Computed values

* Ir2OsTi in P4/mmm, (221) surface: r2SCAN surface energy 2.9 J/m2
* Ba2CuO6Te in I4/mmm: r²SCAN+U bulk modulus 121 GPa
* Rb2PdBi2 in Cmcm: r²SCAN+rVV10 net magnetic moment 0.0 μB/atom
* SbSn2 in I41/amd: r²SCAN+rVV10, from the Fermi surface mean plasma frequency 7.28 eV
* NaZn2AlTe4 in I-42m, (101) surface: r²SCAN+rVV10 surface energy 0.3 J/m2
* InN4PZn2 in Pmn21: HSE06 calculated least direct gap 2.85 eV, density 6.00 g/cm³, energy above competing phases -4 meV/atom
* AuCl6Ge2Li in Pa-3, (100) surface: r2SCAN ionization energy 7.7 eV
* Al2MgSb4Sn in I-4, temperature: 300: derived from AMSET without the carriers' screening of phonons (r²SCAN's bands fitted to HSE06's, with spin-orbit coupling), and from the phonons' Boltzmann equation (r²SCAN+rVV10) peak figure of merit with electrons at 600 K for the lattice scaled from 300 K 0.26
* zinc blende aluminium nitride: r2SCAN (remark: without LO-TO splitting) highest zone-center phonon frequency 664 cm-1; vs experiment: AlN (F-43m): highest zone-centre phonon 646 cm⁻¹ (film, infrared spectroscopic ellipsometry)
* SSe8 in P1, temperature: 300: Boltzmann equation in r²SCAN+rVV10 (remark: relaxed again to a volume 8% smaller than its try's) mean lattice thermal conductivity at 300 K by the Boltzmann equation in r2SCAN 1.36 W/(m K), lattice thermal conductivity in its worst direction at 300 K by the Boltzmann equation in r2SCAN 0.62 W/(m K), ratio of the best direction's lattice thermal conductivity to the worst's at 300 K by the Boltzmann equation in r2SCAN 4.44, mean width of the phonons, as a share of their frequency, at 300 K by the Boltzmann equation in r2SCAN 3.19 %, share of the lattice thermal conductivity that is tunnelling between modes at 300 K by the Boltzmann equation in r2SCAN 11.30 %
* O4Sc2Sn in Pnma: B3LYP net magnetic moment 0.0 μB/atom
* AlBe2NaO4 in R-3m: r2SCAN density 3.36 g/cm³, energy above competing phases 66 meV/atom, cohesive energy 5.78 eV/atom
* Mo2S4Se2Si in P-3m1, temperature: 500: r²SCAN+rVV10 lattice thermal conductivity along c at 500 K by the Boltzmann equation in r2SCAN 0.73 W/(m K)
* CuO2Pt in Pmna, temperature: 300: Boltzmann equation in r²SCAN+U (remark: without scattering by spins) mean lattice thermal conductivity in r2SCAN+U at 300 K 51.5 W/(m K), lattice thermal conductivity in its worst direction at 300 K by the Boltzmann equation in r2SCAN+U 41.67 W/(m K), ratio of the best direction's lattice thermal conductivity to the worst's at 300 K by the Boltzmann equation in r2SCAN+U 1.38
* AlO6SrTiY in R3, (10-14) surface: r2SCAN surface energy 1.4 J/m2
* CuGdLaO6Ti in P21/m: r²SCAN+U formation energy -3.1 eV/atom
* Ge2Te3 in R-3m, (01-18) surface: r2SCAN surface energy 0.2 J/m2
* germanium(II) sulfide (GeS) in Cmcm: r²SCAN+D4 formation energy -0.3 eV/atom; vs experiment: GeS (Pnma): formation enthalpy -69 kJ/mol (298 K)
* C5LiO2Ti6 in R-3m, (0001) surface: r2SCAN work function 1.4 eV
* PtS4Sn in P-3m1, (0001) surface: r²SCAN+rVV10 surface energy 0.2 J/m2
* Cd2SeS in Pmc21: r2SCAN density 5.15 g/cm³, energy above competing phases 4 meV/atom, cohesive energy 2.69 eV/atom
* InSbS3 in P21/m, (001) surface: r²SCAN+rVV10 surface energy 0.1 J/m2
* BH4P in Pmmn: HSE06 calculated least direct gap 6.11 eV
* KGeB3 in R-3m: r2SCAN Debye mean of the sound speeds 5.10 km/s, highest sound speed in any direction 8.22 km/s, lowest sound speed in any direction 4.16 km/s, acoustic impedance of a polycrystal 26.4 MRayl, least lattice thermal conductivity at 300 K by Cahill's model 1.30 W/(m K)